1. O6 Th1 V2 in P4/mmm: r2SCAN density 6.57 g/cm³, energy above competing phases 69 meV/atom, cohesive energy 6.68 eV/atom, states at Fermi level 0.47 per eV per atom
2. Mn4FeSb4 in P-6m2: r2SCAN volume 19.9 Å³ per atom
3. Li1 Lu1 O8 W2 in Cmm2, spin-paired calculation: r2SCAN energy of formation -2.66 eV per atom
4. Sb1 V1 Zr1 in P4/nmm: r2SCAN energy of formation -0.53 eV per atom
5. B7 P1 Ru8 in Pmm2: r2SCAN net moment 0.00 μB per atom
6. Cs2NiP2 in Cmcm: HSE06 with spin-orbit coupling excess of the least direct gap over the band gap by HSE06 with spin-orbit coupling 0.34 eV, narrowing of HSE06's band gap by spin-orbit coupling 0.00 eV
7. Ag1 Cu1 K2 Se2 in P-4m2: r2SCAN net moment 0.00 μB per atom
8. CaCO2(SO4) in C2/c: r2SCAN energy of formation -1.98 eV per atom
9. sodium fluoride in I4_1md: r2SCAN+rVV10 volume 12.0 Å³ per atom [expt.: NaF (Fm-3m): volume 12.49 Å³/atom (341 K, diffraction)]
10. Ca3 Sb3 Y1 in R3c, start: r²SCAN: GW (G0W0 from r2SCAN) calculated band gap 0.90 eV
11. sodium orthothioborate in C2/c: PBE shear modulus 12 GPa, Young's modulus 30 GPa
12. dibarium ferrite in Cm: r2SCAN calculated least direct gap 2.13 eV
13. Cd1 Si1 Yb1 in P6_3/mmc: r2SCAN bulk modulus 59 GPa
14. B6 Co1 V2 in R-3m: PBE volume 7.8 Å³ per atom
15. Ir1 O6 Ru1 Ti1 in P4_2nm: r2SCAN volume 10.6 Å³ per atom
16. sodium manganese(III) oxide in P2_1/m: r2SCAN+U+rVV10 volume 10.8 Å³ per atom [expt.: NaMnO2 (C2/m): volume 10.70 Å³/atom (diffraction)]
17. Mn2CrI6 in Pnnm: r2SCAN+U+rVV10 volume 33.7 Å³ per atom
18. inverse spinel cobalt ferrite in Imma, transition: Curie: r2SCAN linear response, Monte Carlo Curie temperature by linear response 848 K [expt.: CoFe2O4 (Fd-3m): Curie temperature 793 K (bulk)]
19. neodymium oxide bromide in P4/nmm: PBE energy of formation -2.85 eV per atom
20. F4 Li1 Rh1 in C2/m: r2SCAN+rVV10 density 4.71 g/cm³, cohesive energy 4.11 eV/atom
21. Al1 B6 Ta1 Zr1 in P-6m2: r2SCAN shear modulus 197 GPa, Young's modulus 470 GPa
22. Cl6 Cs1 Tc1 in R-3: r2SCAN+rVV10 largest atomic moment 1.51 μB, magnetisation 0.11 T, size of the spin polarisation at Fermi level 100 %, lead of parallel spins over the best other order 33.1 meV per magnetic atom
23. Ca1 Fe1 O2 in I4_1/amd: r2SCAN+U calculated band gap 2.62 eV
24. dithallium telluride in Immm: r2SCAN volume 40.3 Å³ per atom [expt.: Tl2Te (C2/c): volume 32.68 Å³/atom (293 K, diffraction)]